First-principles data

[HSE06@PBE] hexagonal MoSeTe in P6_3mc, no. 186: computed band gap E_g = 1.0 eV
[r²SCAN] orthorhombic TiSnS4 in Imma, no. 74: computed band gap E_g = 0.2 eV
[mBJ] Pb4Sn2S4TeSe in Amm2: computed band gap E_g = 1.3 eV
[BLYP] quartz (silicon dioxide) in P3_121, no. 152: computed band gap E_g = 5.6 eV; vs experimental value: band gap = 9.0 eV (quartz, approximate)
[GGA-PBE] hexagonal MnNbC2(10-10) in P6_3/mmc, no. 194, 9.8 Å slab (remark: doubtful): computed band gap E_g = 0.0 eV
[PBEsol+D3(BJ)] orthorhombic sodium nitrite (NaNO2) in Imm2, no. 44: computed band gap E_g = 2.4 eV; vs experimental value: optical gap = 3.14 eV (293.15 K, optical absorption edge)
[HSE06@PBE] α-platinum(IV) oxide in P-3m1, no. 164, nanosheet, thickness of 5 layers: computed band gap E_g = 2.9 eV; vs experimental value: PtO2 (P-3m1): band gap = 1.3 eV (film, optical)
[DFT-LDA] gallium(III) phosphide (GaP), (110)-oriented surface, 5.8 Å slab: computed band gap E_g = 0.3 eV; vs experimental value: bulk GaP (zincblende, F-43m): band gap = 2.25 eV (300 K)